Compound & Space group & System & Method & Remark & Result & expt. \\
\hline
trigonal V$_{2}$ZrS$_{3}$Se$_{3}$ & P3m1, trigonal & - & HSE06+D3(BJ) & - & N(E) within ~0.2 eV of E$_{F}$ 0.144 states/eV per atom; spin polarization near the Fermi level 74.97 %; largest single-site spin moment (m$_{max}$) 1.315 μB & - \\
AgNCO & P21/m & -4.5% uniaxial strain along [100] & HSE06+D3 & - & volume per atom 16 Å³/atom & unstrained AgNCO (P21/m): volume 14.89 Å³/atom (diffraction) \\
orthorhombic BAl$_{3}$P$_{3}$As & Pmm2, orthorhombic & - & r²SCAN & - & harmonic mean of the directional hole effective masses 0.328 mₑ; G$_{VRH}$ 58.45 GPa; E$_{Hill}$ 146.1 GPa; ν$_{VRH}$ 0.250; theoretical Vickers hardness (H$_{v}$, empirical model) 8.826 GPa & - \\
tetragonal zinc carbodiimide (ZnCN$_{2}$) & I-42d, tetragonal & -1.5% [110] uniaxial strain & PET-OMAD-S+D3(BJ) (machine-learned potential) & - & strain energy E$_{s}$ 0.443 meV atom⁻¹; uniaxial tensile stress (negative in compression) -0.733 GPa & - \\
cubic AlCuIrMg & F-43m, cubic & - & r²SCAN & - & formation energy from the elements -0.5 eV per atom & - \\
rhombohedral tantalum(II) oxide (TaO) & R-3m, rhombohedral & pressure: 4 GPa & HISS & without LO-TO splitting & highest-frequency Γ mode without LO–TO splitting 429 1/cm & - \\
orthorhombic dicalcium stannate (Ca$_{2}$SnO$_{4}$) & Pbam, orthorhombic & - & SevenNet-0 (machine-learned potential) & - & formation energy from the elements -2.5 eV per atom & - \\
triclinic Pt$_{2}$PdTeS$_{4}$Se & P1, triclinic & - & rVV10 & - & volume per atom 20 Å³/atom & - \\
trigonal Al$_{2}$LaC$_{2}$ & P-3m1, trigonal & - & rMS-RPBEl & - & volume per atom 14 Å³/atom & - \\
tetragonal CaAgSbO$_{4}$ & I-4, tetragonal & - & r²SCAN & without LO-TO splitting & highest-frequency Γ mode without LO–TO splitting 736 1/cm & - \\
monoclinic Zn$_{2}$Li$_{2}$AsP & Cm, monoclinic & +2.4% [100] uniaxial strain & GGA-PBEsol & - & lowest zone-center optical phonon frequency (negative if imaginary) 84.14 1/cm & - \\
rhombohedral ordered CdS$_{0.8}$Se$_{0.2}$ & R3m, rhombohedral & - & Stillinger-Weber (force field) & without LO-TO splitting & highest-frequency Γ mode without LO–TO splitting 377 1/cm & - \\
tetragonal germanium(IV) selenide (GeSe$_{2}$) & I-42d, tetragonal & with the lattice vectors of GeS$_{2}$ & r²SCAN0 & - & computed E$_{gap}$ 2.5 eV & unstrained GeSe2 (amorphous): optical gap 2.1 eV (298 K) \\
tetragonal ordered Hf$_{0.5}$Zr$_{0.5}$Rh$_{3}$ & P4/mmm, tetragonal & - & PET-OMat-S (machine-learned potential) & - & volume per atom 15 Å³/atom & - \\
Ti3TaIr2 & Cmmm & - & r²SCAN & - & total EPC strength λ 0.444; 300 K electron mean free path 9.011 nm & - \\
orthorhombic Li$_{5}$KH$_{4}$At$_{2}$ & C222, orthorhombic & - & r²SCAN & - & crystal density 3.916 g/cm³; mean distance to the closest neighbouring atom 2.275 Å; unit-cell edge length a 6.116 Å; cell parameter along the b axis 11.08 Å; cell parameter along the c axis 6.231 Å; ⟨d⟩ from the K site to its 4 NNs 2.593 Å & - \\